HfMgB3 (R-3m) | DFT-r2SCAN | G 104 GPa | Young's modulus (Y) 255 GPa
Mn6RbGe2 (P4/mmm) | DFT-r2SCAN | weighted surface energy of the Wulff shape 0.62 J m-2 | surface area fraction of the dominant form on the equilibrium crystal shape 55 % | flatness of the Wulff polyhedron 2.99 | elongation of the Wulff polyhedron 1 | sphericity of the equilibrium crystal shape 0.76 | formation energy of a 5 nm nanoparticle 0.068 eV atom⁻¹
BiNaSiO5(110) (Pnma) | DFT-r2SCAN | E_ads(H) on an anion -3.20 eV
WSnO4(211) (P213) | DFT-PBEsol | E_surf 0.27 J m-2
ZnMg2O3(131) (C2/m) | DFT-r2SCAN | E_surf 1.00 J m-2
ordered Mg0.5Zn0.5AlAsTe(102) (P-421m) | DFT-r2SCAN | E_surf 0.49 J m-2
Ti3Zn2O8(10-13) (P63mc) | DFT-r2SCAN | E_surf 1.00 J m-2
CoHo3I3(001) (P21/m) | RPBE (remark: relaxed again to a c axis 21% longer than its try's) | H adsorption energy (RPBE) -0.59 eV
CdCu2GeSeS3 (Cm) | DFT-HSE06 | average volume per atom 20.9 A^3/atom
monoclinic Sn5Cu6(11-2) | RPBE | E_surf 0.64 J m-2
Ir4Zr2Li3Te12 (Pm) | r2SCAN+rVV10 | G 31 GPa | Young's modulus (Y) 77 GPa
HfZrO4 (P21/c) | DFT-HSE06 | wavenumber of the strongest Raman band above 50 cm⁻¹ at the HSE06 level 505 cm⁻¹ | HSE06-calculated scattering efficiency S of the strongest Raman band above 50 cm⁻¹ 56.4 10⁻⁹ per cm and steradian | sum of HSE06 scattering efficiencies of all Raman peaks above 50 cm⁻¹ excluding longitudinal optical phonons 490.3 10⁻⁹ per cm and steradian | area of the most intense Raman band as a percentage of the total spectral area (HSE06) 12 % | maximum phonon frequency ω_max at Γ (HSE06, no NAC) 801 cm⁻¹
Pb6Au3K (P21/m) | DFT-r2SCAN | crystallographic density Dx 11.06 g/cm³ | formation energy ΔEcp relative to the most competing phases 2 meV atom⁻¹ | energy of cohesion 2.96 eV atom⁻¹ | electronic density of states at the Fermi level N(EF) 0.34 per eV per atom
PdCo3Te4 (P-42m) | r2SCAN+rVV10 | formation energy -0.05 eV atom⁻¹
ZnTe (F-43m) | an optimally tuned hybrid (PBE-based, with a spin-orbit correction) | min. direct gap minus Eg (optimally tuned hybrid DFT) 0.00 eV
Ca5CuO6 (C2/m), (10-1) surface | r2SCAN+U+rVV10 | E_surf 0.91 J m-2
NiLi2O2 (R-3m) | r2SCAN+U+rVV10 | bulk modulus K 117 GPa
Ta3Be2Si (Cmcm) | DFT-r2SCAN | formation energy -0.51 eV atom⁻¹
ordered Ga0.5Al1.5O3 (P21/c) | DFT-HSE06 | theoretical band-gap energy 5.78 eV [measured: Ga0.5Al1.5O3 (alloy, R-3c): band gap 7.88 eV (film, XPS energy-loss onset)]
Pt5HfSi(001) (P4/mmm) | DFT-r2SCAN | E_surf 1.49 J m-2
BiLaBa4Se4 (I4/m) | DFT-r2SCAN | net magnetic moment μ 0.00 μB/atom
MoGa6Al7Sb7As7 (R3) | r2SCAN+rVV10 | formation energy -0.21 eV atom⁻¹
Al2Ge3O9 (P-1) | DFT-HSE06 | theoretical direct gap Eg^dir 4.92 eV
ScCa2NaSb2N6 (C2/m) | r2SCAN+rVV10 | net magnetic moment μ 0.00 μB/atom